Simulation summary

At the GGA-PBE level, Li₂Mg₃As₂Se (P4/mmm) shows an atomic volume of 19.0 Å^3/atom.
At the MACE-MPA-0 (machine-learned potential) level, LaLuSe₃ (C2/m) (remark: doubtful: it relaxed to a cell whose proportions differ from the given one's by over 8%) shows an atomic volume of 29.7 Å^3/atom.
According to GGA-PBE, PbCdTe₂ (P3m1) has an atomic volume of 41.6 Å^3/atom.
Experiment gives AlN (P63mc) a volume of 10.43 Å³/atom (diffraction). At the r2SCAN meta-GGA level, zinc blende AlN shows an atomic volume of 10.4 Å^3/atom.
According to PET-MAD-S 1.6 (machine-learned potential), Ta2W2MoN5 (P3m1) (+1.6% biaxial strain in the (0001) plane) has an atomic volume of 10.6 Å^3/atom.
According to rev-vdW-DF2, Pb₅C₃Ge₂ (P3m1) (under 4.5 GPa) has an atomic volume of 21.8 Å^3/atom.
In experiments on YTl3 (Pm-3m), the volume is 25.71 Å³/atom (diffraction). At the PET-MAD-S 1.6 (machine-learned potential) level, AuCu3-type YTl₃ (Pm3̄m) shows an atomic volume of 26.5 Å^3/atom.
According to GFN1-xTB (tight binding), InPb₄Te₅ (I4/mmm) has an atomic volume of 29.3 Å^3/atom.
According to r2SCAN meta-GGA, In₄NP₂Sb (P4̄m2) has an atomic volume of 24.7 Å^3/atom.
In experiments on SnO2 (P42/mnm), the volume is 11.92 Å³/atom (diffraction). At the PET-OMat-S (machine-learned potential) level, SnO₂ (P6₃/mmc) shows an atomic volume of 29.4 Å^3/atom.
Experiment gives LaOI (P4/nmm) a volume of 26.12 Å³/atom (diffraction). According to PBEsol+SOC, PbFCl-type LaOI (remark: doubtful: it relaxed to a cell whose proportions differ from the given one's by over 8%) has an atomic volume of 26.0 Å^3/atom.
According to r²SCAN+D4, NaBaLaTeO₆ (F4̄3m) has an atomic volume of 13.5 Å^3/atom.